[SevenNet-l3i5 (machine-learned potential)] PdBeF6 (R-3), biaxially strained by -2.4% in the (0001) plane: atomic volume = 10.1 A^3/atom
[PBEsol] AlInCu2O4 (C2/m), uniaxially strained by +0.5% along [100]: atomic volume = 11.8 A^3/atom
[PBEsol] Ti6AlSiC4 (P-6m2), +1% biaxial strain in the (0001) plane: atomic volume = 12.3 A^3/atom
[r2SCAN] RbCOF3 (P21/c): atomic volume = 15.5 A^3/atom
[PBE] InCuCoSb (Pmn21), biaxially strained by +2.4% in the (001) plane: atomic volume = 18.6 A^3/atom
[GFN1-xTB (tight binding)] Bi2Se (I41/amd), uniaxially strained by +1.5% along [001]: atomic volume = 30.3 A^3/atom
[PBE] B2 RhY (Pm-3m), pressure: 4 GPa: atomic volume = 19.6 A^3/atom [expt.: RhY (Pm-3m) at ambient pressure: volume = 19.77 Å³/atom (diffraction)]
[LDA] Zr2Se3S (Cm), biaxially strained by +0.5% in the (100) plane: atomic volume = 23.0 A^3/atom
[TPSS] B2 AlNi (Pm-3m): atomic volume = 11.8 A^3/atom [expt.: volume = 11.96 Å³/atom (diffraction)]
[LDA] WNb (Cmmm): atomic volume = 16.2 A^3/atom
[PBEsol] Ba2Si (Fm-3m), biaxially strained by -1.5% in the (001) plane: atomic volume = 39.1 A^3/atom
[MACE-MPA-0 (machine-learned potential)] Zn3BeTe4 (Cm), uniaxially strained by +2% along [001]: atomic volume = 28.2 A^3/atom